Computed values

- Ge3Si in P3m1, +4.5% shear strain between [0001] and [11-20]: DFT-PBEsol (remark: without LO-TO splitting) top zone-centre optical mode 395 cm-1
- Pt-Ag-Cu compound PtAgCu4 in Cm: EAM (force field) (remark: without LO-TO splitting) top zone-centre optical mode 239 cm-1
- rock-salt zirconium(III) nitride: DFT (LDA) (remark: without LO-TO splitting) top zone-centre optical mode 512 cm-1
- high-temperature cubic Ni3Sn: DFT-PBE (remark: without LO-TO splitting) top zone-centre optical mode 226 cm-1
- OsSb2 in Pnnm, +2% uniaxial strain along [100], other dimensions held: PET-OMat-S (machine-learned potential) (remark: without LO-TO splitting) top zone-centre optical mode 218 cm-1
- Yb-Mg-Bi compound YbMg2Bi2 in P-3m1: SevenNet-0 (machine-learned potential) (remark: without LO-TO splitting) top zone-centre optical mode 184 cm-1
- ZrCr3N4 in Cmmm: PET-OMat-S (machine-learned potential) (remark: not the ground state; without LO-TO splitting) top zone-centre optical mode 604 cm-1
- strontium monosulfide (SrS) in Fm-3m, keeping the CaS lattice: DFT-PBEsol (remark: without LO-TO splitting) top zone-centre optical mode 256 cm-1; vs experiment: unstrained SrS (NaCl type, Fm-3m): zone-centre TO phonon = 194 cm⁻¹
- Ti-Cu compound TiCu in R-3m: EAM (force field) (remark: doubtful: it relaxed to a cell whose proportions differ from the given one's by over 8%; without LO-TO splitting) top zone-centre optical mode 283 cm-1
- t-hafnium(IV) oxide, +2% strain along [001], no Poisson relaxation: PET-OMat-S (machine-learned potential) (remark: without LO-TO splitting) top zone-centre optical mode 656 cm-1; vs experiment: unstrained HfO2 (monoclinic, P21/c): highest zone-centre phonon = 774 cm⁻¹ (highest Raman-active mode, Raman spectroscopy)
- wurtzite copper monoiodide in P6_3mc, -0.8% [0001] uniaxial strain: DFT-PBE (remark: without LO-TO splitting) top zone-centre optical mode 139 cm-1; vs experiment: unstrained CuI (zinc blende (gamma), F-43m): highest zone-centre phonon = 133.3 cm⁻¹ (single crystal, 10 K, first-order Raman scattering)
- GaInSeTe in P-6m2, (0001) in-plane biaxial strain of +1%: PET-OMat-S+D3(BJ) (machine-learned potential) (remark: without LO-TO splitting) top zone-centre optical mode 266 cm-1
- Ge6O8Si in P6_3mc: DFT-PBE (remark: without LO-TO splitting) top zone-centre optical mode 850 cm-1
- β-lithium aluminium oxide: DFT-PBEsol (remark: without LO-TO splitting) top zone-centre optical mode 806 cm-1
- lanthanum ruthenium iron silicide (La2Ru3Fe3Si4) in P2/m: MACE-MPA-0 (machine-learned potential) (remark: without LO-TO splitting) top zone-centre optical mode 363 cm-1
- gold indium selenide (AuInSe2) in P3m1: MACE-MPA-0 (machine-learned potential) (remark: without LO-TO splitting) top zone-centre optical mode 183 cm-1
- mercury zinc selenide (HgZn3Se4) in P3m1: Stillinger-Weber (force field) (remark: without LO-TO splitting) top zone-centre optical mode 329 cm-1
- RbNaF2 in R-3m: DFT-PBEsol (remark: without LO-TO splitting) top zone-centre optical mode 277 cm-1
- molybdenum(IV) selenide (MoSe2), nanosheet, uniaxial ΔL/L_0 = +2% along the in-plane direction orthogonal to a shortest lattice vector: Stillinger-Weber (force field) (remark: without LO-TO splitting) top zone-centre optical mode 404 cm-1
- Zr-Pt-Cu compound Zr2PtCu in P4/mmm: EAM (force field) (remark: without LO-TO splitting) top zone-centre optical mode 196 cm-1
- wurtzite indium monoarsenide in P6_3mc: DFT-PBEsol (remark: without LO-TO splitting) top zone-centre optical mode 213 cm-1; vs experiment: InAs (P63mc): highest zone-centre phonon = 217.2 cm⁻¹ (nanostructure, 78 K, Raman scattering)
- BiCdGeP in R3m: SevenNet-l3i5 (machine-learned potential) (remark: without LO-TO splitting) top zone-centre optical mode 362 cm-1
- NbW3Si4 in Pmm2: PET-OMAD-S (machine-learned potential) (remark: without LO-TO splitting) top zone-centre optical mode 440 cm-1
- potassium silver arsenide (K2AgAs) in P6_3/mmc: PET-MAD-S 1.6 (machine-learned potential) (remark: without LO-TO splitting) top zone-centre optical mode 149 cm-1